Computed values

SiO2 [Pna21], (010) surface, 10.6 Å film by PBEsol → ionization energy 8.0 eV [experiment: SiO2 (amorphous): ionisation energy 9.4 eV]
Ba2HfO4 [No. 139], (001)-oriented surface, 6.8 Å thin film by PBEsol (remark: doubtful: it includes the strain energy of another functional's geometry) → specific surface energy 0.6 J m⁻²
H2NiO2 [No. 164], 2D slab, 1 layer thick by r2SCAN+rVV10 → energy of cleavage 0.7 J m⁻²
rhombohedral lanthanum aluminum oxide [No. 167], (11-20)-oriented surface, 8.0 Å thin film by PBEsol → ionization energy 6.2 eV
WSTe [No. 160], 2D slab, N = 2 layers by SevenNet-0+D3(BJ) (machine-learned potential) → energy of cleavage 0.7 J m⁻²
TaNbN [No. 129], O-for-N substitution, on 1 of 8 sublattice sites by PBEsol → unit cell dimension a 3.120 Å, lattice constant c 7.944 Å, avg. dopant–NN distance (6 neighbors) 2.281 Å, lattice volume change on a per-atom basis 0.265 %
RhCo [No. 194] by WC (remark: doubtful: it includes the strain energy of another functional's geometry) → E_form 0.1 eV per atom
SnSb (tin antimonide) [No. 53], (100)-oriented surface, 6.0 Å thin film by PBEsol → mean NN distance 2.898 Å, slab thickness between the outermost nuclei 2.780 Å, shortest interatomic contact 2.807 Å
ordered SnS1.5Se0.5 [No. 46] by PBE → unit cell dimension a 7.616 Å, b-axis lattice constant 10.65 Å, lattice constant c 7.490 Å
ordered SnS0.75Se1.25 [No. 6], 2D slab, 1 layer thick by PBE+D3(BJ) → computed min. direct gap 0.966 eV
RuPd2NiGe2 [No. 115] by MACE-MPA-0 (machine-learned potential) → E_form -0.3 eV per atom
ZrMoN2 [P-6m2] by PET-OMat-S (machine-learned potential) → E_form -1.0 eV per atom
PdNi4 [C2/m] by r²SCAN → shortest interatomic contact 2.431 Å
FeAl (iron monoaluminide) [No. 221], (110)-oriented surface, 16.3 Å thin film by SevenNet-l3i5 (machine-learned potential) → specific surface energy 1.5 J m⁻²
ordered Sn0.5Ge0.25Si0.25O2 [No. 35], neutral missing O atom (site 2 of 4), 24-atom simulation cell by PBEsol → computed maximum gap around the Fermi energy 1.548 eV, computed HOMO-LUMO energy gap ΔEHL 1.548 eV
orthorhombic germanium(II) selenide by rev-vdW-DF2 → volume per atom 23 A^3/atom [experiment: volume 22.57 Å³/atom (diffraction)]